{"formula": "S1 Se1 Sr1", "sg": "No. 67", "case": "2/2 SL", "xc": "optB88-vdW", "hole mass (harmonic mean over directions) [m_e]": 0.787}
{"formula": "bismuth scandium oxide", "sg": "No. 161", "xc": "SevenNet-l3i5 (machine-learned potential)", "volume [Å³/atom]": 14.0, "measured": "BiScO3 (C2): volume = 13.73 Å³/atom (diffraction)"}
{"formula": "Co-Ir-Al compound CoIrAl₂", "sg": "No. 123", "xc": "PBEsol", "density of states within about 0.4 eV of the Fermi level [states/eV per atom]": 0.344, "spin polarisation near the Fermi level [%]": 10.44}
{"formula": "S1 Sn1 Te1", "case": "two-dimensional crystal, bilayer, parallel stacking, Te over Sn", "xc": "r2SCAN+rVV10", "density of states within about 0.2 eV of the Fermi level [states/eV per atom]": 0.282, "binding energy of the two layers [J/m²]": 0.275}
{"formula": "sodium silver chloride (NaAgCl₂)", "sg": "No. 47", "case": "3/3 SL", "xc": "PBEsol", "mean distance from Ag to its 6 nearest neighbours [Å]": 2.737}
{"formula": "tantalum disulphide", "case": "two-dimensional crystal, double layer, interlayer rotation 180°, S at the Ta top site", "xc": "LDA", "density of states within about 0.2 eV of the Fermi level [states/eV per atom]": 0.710}
{"formula": "germanium(II) selenide", "case": "two-dimensional crystal, two monolayers stacked with a 180° twist, germanium over hollow sites", "xc": "rev-vdW-DF2", "remark": "doubtful", "ionization potential [eV]": 5.82}
{"formula": "GeSc2Se2Te2", "case": "sheet, two layers, turned 180°, Se over Se", "xc": "LDA", "binding energy of the two layers [J/m²]": 0.170}